- Cs2TiCl6 in #225, at a pressure of 4 GPa: PBE (remark: doubtful) directionally averaged hole effective mass (harmonic mean) 1.571 mₑ
- LiAlSn2O6 in #146, +2.4% biaxial (0001) strain at constant perpendicular cell length: PBEsol (remark: doubtful) directionally averaged hole effective mass (harmonic mean) 2.063 mₑ
- In3Al4P5As2 in #8, [001], [010] shear strain component = +3.6%: optB88-vdW (remark: doubtful) directionally averaged hole effective mass (harmonic mean) 0.250 mₑ
- Li2PNbS6 in #146: PBEsol directionally averaged hole effective mass (harmonic mean) 1.296 mₑ
- wurtzite ZnS: rSCAN directionally averaged hole effective mass (harmonic mean) 0.471 mₑ [lab value: hole mass 1.4 m_e (along c, top)]
- MgZnSe2 in P3m1: LDA directionally averaged hole effective mass (harmonic mean) 0.306 mₑ, shear modulus (VRH average) 18.01 GPa, VRH-averaged elastic modulus E 49.07 GPa, Poisson's ratio νH in the Hill approximation 0.362, speed of sound (longitudinal, polycrystalline) 4.418 km/s
- SnGeSi4O12 in #5: RPBE directionally averaged hole effective mass (harmonic mean) 3.617 mₑ
- ordered Ga0.5Al0.5P in #156, under uniaxial strain of -0.75% in the [11-20] direction: MS2 directionally averaged hole effective mass (harmonic mean) 0.343 mₑ, ΔE vs. the undeformed cell 0.526 meV per atom, stress along the uniaxial loading direction (positive for tension) -1.072 GPa